Calculated properties

Within PBE+D3(BJ), InB3N3As [Pmm2] is found to have an energy of formation of 0.1 eV/atom.
Within r²SCAN, TlInS2 (thallium indium disulfide) [R-3m] is found to have a volume of 24 Å³/atom. Experimentally, it has a volume of 23.39 Å³/atom (diffraction).
Within PBEsol, thallium rubidium gold oxide (TlRbAu2O4) [Amm2] is found to have a hole mass (harmonic mean over directions) of 2.989 m_e.
Within r²SCAN, Mn2PBr [Cm] (-1% uniaxial strain along [100]) is found to have a density of states within about 0.4 eV of the Fermi level of 0.198 states/eV per atom and a largest spin moment on one atom of 3.971 μB.
ordered Ge1.5Si1.5N4 [Cc] (at 5 GPa) was studied in LDA, where its calculated band gap equals 3.7 eV.
NbBiP2I2 [P2/m] was studied in PBE+D3(BJ), where its volume equals 27 Å³/atom.
Within HSE06@PBE, ordered MoSe0.25Te1.75 [P3m1] (-1% uniaxial strain along [1-100]) is found to have a calculated band gap of 0.9 eV.
Within r²SCAN, ordered GaTe0.25Se0.25S0.5 [Fmm2] is found to have an energy of formation of -0.4 eV/atom.
Within GW (G₀W₀@PBE), alpha-cesium lead iodide (at 2 GPa) is found to have a calculated band gap of 1.5 eV.
Within PBE+D3(BJ), MgTe [Fm-3m] (-2% uniaxial strain along [111]) is found to have a lattice constant a of 5.855 Å, a density of 5.029 g/cm³, a mean distance to the nearest neighbour of 2.927 Å, a shortest distance from Te to its first shell of neighbours of 2.927 Å, a longest distance from Te to its first shell of neighbours of 2.927 Å and a mean transverse strain of 0.516 %. In experiments on unstrained MgTe (wurtzite, P63mc), the density is 3.85 g/cm³.
Within HSE06@PBE, AgIO3 [P63] is found to have a calculated smallest direct gap of 3.560 eV. Measurements on AgIO3 (Pca21) find a band gap of 3.4 eV (approximate value).
GeSiO4 [C2] (+3% uniaxial strain along [001]) was studied in HSE06@PBE, where its calculated smallest direct gap equals 6.369 eV.
Within PBE+D3(BJ), intermetallic Au3Ag4In5 [P3m1] is found to have a volume of 20 Å³/atom.
Within LDA, zinc bismuth oxide (ZnBi2O6) [P42/mnm] (+3% biaxial strain in the (001) plane) is found to have a calculated band gap of 0.0 eV. Experimentally, ZnBi2O6 (P42/mnm) has a band gap of 1.8 eV (approximate, n-type conducting).
cobalt nickel silicide (Co2Ni3Si10) [Immm] (-3% uniaxial strain along [100]) was studied in PBEsol, where its energy relative to the unstrained cell equals 7.638 meV/atom and its uniaxial stress, positive in tension equals -6.512 GPa.
cubic cesium antimonide [Fm-3m] (+2.4% uniaxial strain along [110], other dimensions held) was studied in PBEsol (remark: doubtful), where its mean electronic relative permittivity equals 8.115 and its long-wavelength refractive index (mean over directions) equals 2.849. Measurements on unstrained Cs3Sb (phase not stated) find a refractive index of 1.98 (at 405 nm).